DFT results

L12 ZrIr3 in Pm-3m was studied in SevenNet-0 (machine-learned potential), where its cell volume per atom equals 15.8 Å³/atom. Experiment gives it a volume of 15.33 Å³/atom (diffraction).
monoclinic Rb$_{2}$AsGeH in P2$_{1}$/m (constrained to the Rb$_{2}$AsSnH lattice) was studied in DFT (r2SCAN), where its Voigt–Reuss–Hill shear modulus equals 8.37 GPa, its isotropic Young's modulus in the Voigt–Reuss–Hill (VRH) scheme equals 20.26 GPa, its ν$_{H}$ equals 0.209, its longitudinal sound speed in the polycrystalline material equals 2.615 km/s, its v$_{t}$ (polycrystal) equals 1.585 km/s and its Debye temperature from elastic constants equals 164.5 K.
Within WC, tetragonal SnPt$_{5}$P in P4/mmm (remark: doubtful: it includes the strain energy of another functional's geometry) is found to have a ΔH$_{f}$ of -0.41 eV per atom.
Within PBEsol+SOC, Co4AgPd in P4/mmm is found to have a magnetization M of 1.18 μB per atom.
rhombohedral Pb$_{3}$Ba in R$\bar{3}$m (+0.75% strain applied along the [0001] axis) was studied in PBEsol+D3(BJ), where its average DOS within approximately ±0.4 eV of the Fermi level equals 0.516 states/eV per atom.
Sc4RuNi2Zn in R-3m was studied in DFT (PBEsol), where its bulk modulus B$_{0}$ equals 115 GPa.
Within PET-OMAD-S (machine-learned potential), YZr2Au3 in P4/mmm is found to have a cell volume per atom of 20.3 Å³/atom.
PbZn3Te4 in R3m was studied in DFT (r2SCAN), where its ρ equals 5.858 g/cm³, its mean distance to the closest neighbouring atom equals 2.705 Å, its unit cell dimension a equals 4.364 Å, its lattice constant c equals 47.11 Å and its mean first-shell distance at the Te site equals 2.663 Å.
Within PET-OMat-S (machine-learned potential), V3FeAl2C2 in P3m1 (-1% biaxial strain in the (0001) plane) is found to have a cell volume per atom of 11.5 Å³/atom.
Within PET-OMat-S (machine-learned potential), Co3Ni3Ru2 in Pmmm (remark: without LO-TO splitting) is found to have a top zone-centre optical mode of 249 cm^-1.
Within GW (G₀W₀@r2SCAN), C12H6N2O2S2 in P21/c is found to have a calculated E$_{g}$^dir of 2.538 eV.
Within HSE12s, cubic Mg$_{4}$SiGeO$_{8}$ in F$\bar{4}$3m ((001) biaxial strain, ε = -1.5%) is found to have a calculated E$_{g}$^dir of 6.593 eV.
monoclinic Sn$_{5}$Au$_{6}$ in C2/c ((001) biaxial strain, ε = -0.75%) was studied in hybrid DFT (HSE06), where its average DOS within approximately ±0.4 eV of the Fermi level equals 0.318 states/eV per atom, its strain energy E$_{s}$ equals 0.052 meV/atom and its average of the two in-plane principal stresses (tension taken as positive) equals -0.171 GPa.
Within PET-OMAD-S (machine-learned potential), TiMo6 in Fmmm is found to have a cell volume per atom of 15.3 Å³/atom.
Within HSEsol, trigonal Hf$_{3}$SSe$_{5}$ in P31m is found to have a calculated VBM–CBM gap of 1.18 eV.
Within SevenNet-l3i5+D3(BJ) (machine-learned potential), C18H14O2Se2 in P-1 (remark: without LO-TO splitting) is found to have a top zone-centre optical mode of 3158 cm^-1.
Within OFR2, trigonal W$_{3}$NbSe$_{7}$Te in P3m1 (remark: doubtful: it includes the strain energy of another functional's geometry) is found to have a ΔH$_{f}$ of -0.61 eV per atom.
Within DFT (LDA), tetragonal NiMnBaAs$_{2}$ in I$\bar{4}$m2 (120° spiral magnetic order) is found to have a magnetization M of 0.00 μB per atom.
monoclinic CdGePAs in C2 was studied in hybrid DFT (HSE06), where its ΔE vs. Cc order equals 3.307 meV/atom.
Within hybrid DFT (HSE06), TiNiCu2 in F-43m is found to have an average DOS within approximately ±0.2 eV of the Fermi level of 0.628 states/eV per atom, an average Fermi velocity of 4.600 10⁵ m/s and an energy per atom referenced to the P4/nmm structure of 85.88 meV/atom.
rhombohedral BiInKCs in R3m (1.5 GPa) was studied in DFT (r2SCAN), where its hole effective mass (harmonic mean over directions) equals 0.651 mₑ.
orthorhombic Ga$_{3}$Ir$_{3}$NbTa$_{2}$ in Amm2 (Amm2-type order, 67% pairs of dissimilar atoms) was studied in OFR2 (remark: doubtful: it includes the strain energy of another functional's geometry), where its energy per atom referenced to the Amm2-ordered phase with 0% unlike pairs equals 0.110 meV/atom.
orthorhombic ordered HgS$_{0.25}$Se$_{0.75}$ in Pmm2 was studied in DFT (PBEsol), where its ΔH$_{f}$ equals -0.20 eV per atom.
BaGa2Se4 in Cccm (+2.25% biaxial strain in the (010) plane) was studied in DD-r2SCANH, where its calculated VBM–CBM gap equals 3.20 eV.
monoclinic As$_{4}$Se$_{2}$S$_{3}$ in C2/c (-3.6% strain applied along the [100] axis) was studied in rev-vdW-DF2, where its calculated VBM–CBM gap equals 0.44 eV.
NaBaCdSb in P4/nmm was studied in DFT (PBEsol), where its average DOS within approximately ±0.4 eV of the Fermi level equals 0.438 states/eV per atom and its ΔE vs. F$\bar{4}$3m order equals 116.3 meV/atom.
sanmartinite (WZnO$_{4}$) (20 GPa) was studied in MACE-MPA-0+D3(BJ) (machine-learned potential), where its cell volume per atom equals 10.3 Å³/atom. Measurements on WZnO4 (P2/c) at ambient pressure find a volume of 11.07 Å³/atom (293 K, diffraction).
Within DFT (r2SCAN), trigonal Zn$_{3}$Cu$_{2}$MgO$_{6}$ in P31m is found to have a ΔH$_{f}$ of -1.43 eV per atom.
Within DFT (r2SCAN), monoclinic Sn$_{2}$Ca$_{3}$BaSb$_{4}$ in C2 (4 GPa) is found to have a cell volume per atom of 28.9 Å³/atom.
Within DFT (r2SCAN), Mn2Fe3Ge in P63/mmc is found to have a magnetization M of 2.40 μB per atom.
NaLiSnTeO6 in R3 was studied in DFT (PBEsol), where its calculated VBM–CBM gap equals 2.65 eV.
Within SevenNet-0 (machine-learned potential), pyrochlore V$_{2}$Lu$_{2}$O$_{7}$ (2 GPa) is found to have a cell volume per atom of 11.2 Å³/atom.